Simulation summary

In3GaSbAs3 in P3m1, No. 156 by DFT-HSE06 → formation energy per atom -0.29 eV/atom
SrPbCl4 in P4/mmm, No. 123 by optB88-vdW → formation energy per atom -2.11 eV/atom
W4Ni3 in P6/mmm, on the lattice of Ta4Ni3 by SCAN → DOS within ~0.2 eV of EF 1.244 states/eV per atom
HfAuZnIn in F-43m by SCAN+rVV10 → atomic volume 18.0 Å^3/atom
CsNbO3 in P4mm, No. 99 by MS2 (remark: doubtful: it includes the strain energy of another functional's geometry) → formation energy per atom -2.51 eV/atom
RbH2I in Pmmn by DFT-PBEsol (remark: without LO-TO splitting) → top zone-centre optical mode 4169 1/cm
Pt2CuAl6 in P-3m1 by TM → atomic volume 16.5 Å^3/atom
AlNbO4 in F-43m by DFT-r2SCAN → density ρ 2.157 g/cm^3, nearest-neighbor distance averaged over all atoms 1.762 Å, unit-cell edge length a 8.273 Å, avg. NN distance at the Al site (4 neighbors) 1.747 Å
MoNiSi2 in P4/nmm, No. 129 by DFT-r2SCAN → atomic volume 12.9 Å^3/atom
Mo2RuCu in Cmmm, No. 65 by DFT-PBEsol → atomic volume 13.9 Å^3/atom
Al5Sb3O3 in Pmm2, No. 25 by DFT-PBEsol → Debye temperature ΘD from the average sound velocity 283.3 K
Sc2GaAl2N5 in R-3m, No. 166 by DFT-PBEsol → directional harmonic mean hole mass ⟨1/mh*⟩⁻¹ 0.595 m_e, VRH shear modulus G 162.5 GPa, E_VRH 394.9 GPa, C11 471.7 GPa, C12 126.6 GPa
Ir4Sn3Pb5 in P-43m, No. 215 by DFT-HSE06 → compression modulus 109 GPa
TiNb2Sn in P42/mmc, No. 131 by DFT-HSE06 → formation energy per atom -0.27 eV/atom
Y2Cl2I3Br in P1, No. 1 by rVV10 → formation energy per atom -2.09 eV/atom
geikielite (MgTiO3) in R-3, +1% biaxial strain in the (11-20) plane by BEEF-vdW → atomic volume 10.7 Å^3/atom; vs expt.: unstrained MgTiO3 (R-3): volume = 10.26 Å³/atom (diffraction)
ScHfAl in P4/nmm, No. 129, constrained to the ScHfSn lattice by r²SCAN+rVV10 → calculated band-gap energy 0.00 eV
HfSnO4 in Cmmm, No. 65 by DFT (LDA) → calculated band-gap energy 2.25 eV
Ir5Cd in P4/mmm, on the lattice of Pt5Cd by MS2 → DOS within ~0.2 eV of EF 0.999 states/eV per atom
WZ InAs, uniaxial [0001] strain of -0.8% by PET-MAD-S 1.6+D3(BJ) (machine-learned potential) → softest optical mode frequency at q = 0 (negative if unstable) 45.40 1/cm
HgGa2Se2 in R-3m, No. 166 by DFT (LDA) → directional harmonic mean hole mass ⟨1/mh*⟩⁻¹ 0.159 m_e
MgZrRhZn in F-43m by DFT-r2SCAN → electron-phonon mass enhancement parameter λ 0.599, conduction-electron mean free path at 300 K 3.201 nm
MgAl2Se4 in R-3m by PET-OMat-S+D3(BJ) (machine-learned potential) → formation energy per atom -0.94 eV/atom
CuRh3 in I4/mmm, No. 139 by PET-OMAD-S (machine-learned potential) → softest optical mode frequency at q = 0 (negative if unstable) 182.1 1/cm